Calculated properties

BaCdLa2O5 (Immm) / r2SCAN / atomic volume 17.0 A^3/atom
Mg2CdTi3Ru3Ir3 (Imm2) / MACE-MPA-0 (machine-learned potential) / atomic volume 15.2 A^3/atom
ZrSnTe4 (P2/m) / LDA / atomic volume 29.8 A^3/atom
TiTe2 (Pbcn) / MACE-MPA-0 (machine-learned potential) / atomic volume 27.5 A^3/atom; vs measured: TiTe2 (P-3m1): volume = 26.76 Å³/atom (diffraction)
Rb2AuCuTe2 (C2/m) / PBEsol / atomic volume 37.9 A^3/atom
AgIn5Se8 (P-42m) / PET-MAD-S 1.6 (machine-learned potential) / atomic volume 29.0 A^3/atom; vs measured: volume = 27.86 Å³/atom (diffraction)
ordered In0.5Ga0.5S0.5Te0.5 (P-3m1), under biaxial strain of -0.5% in the (0001) plane / rVV10 / atomic volume 29.1 A^3/atom
FeMn3B2 (Fmm2), +2% biaxial strain in the (001) plane / PET-OMat-S (machine-learned potential) / atomic volume 9.0 A^3/atom